compound & symmetry & system & method & atomic volume [Å3/atom] & experiment \\
\hline
Co3Ge3MoSi & #1 & at 7.5 GPa & BEEF-vdW & 12.7 & - \\
C16H22Se8 & #2 & - & rVV10 & 12.9 & - \\
Pd2Si & P63/mmc & at 20 GPa & PBEsol & 12.8 & Pd2Si (P-62m) at ambient pressure: volume 13.94 Å³/atom (diffraction) \\
P2PbPd7 & #139 & - & PET-OMat-S (machine-learned potential) & 16.3 & - \\
SeSn2Te & #8 & - & rev-vdW-DF2 & 29.9 & - \\
NiCo6Ag & P4/mmm & at 9 GPa & HSE06 & 11.9 & - \\
CuAlF4 & P-43m & at 4 GPa & LDA & 12.2 & - \\
PuF3 (plutonium trifluoride) & #194 & - & MACE-MPA-0 (machine-learned potential) & 13.3 & - \\
wurtzite-derived N3PZn2 & - & (001) in-plane biaxial strain of +1% & HSE06 & 10.6 & - \\
C6H5NO2 & P-1 & at 0.5 GPa & HSE06+D3 & 9.2 & C6H5NO2 (P-1) at ambient pressure: volume 9.91 Å³/atom (295 K, diffraction) \\
Ag2CdCa3Ga2S8 & P1 & at 8 GPa & r2SCAN & 19.2 & - \\
Al4FeGa2Sc2 & #139 & - & LDA & 16.3 & - \\
HfNbGe2 & P-6m2 & at 5 GPa & MACE-MPA-0 (machine-learned potential) & 18.1 & - \\
Rh2Pt7 & Fmmm & - & HSE06 & 14.8 & - \\
Y2ScGaN4 & Pmmm & - & MACE-MPA-0 (machine-learned potential) & 13.0 & - \\
Hg3MgS4 & #160 & (11-20) in-plane biaxial strain of +3% & PBEsol & 25.5 & - \\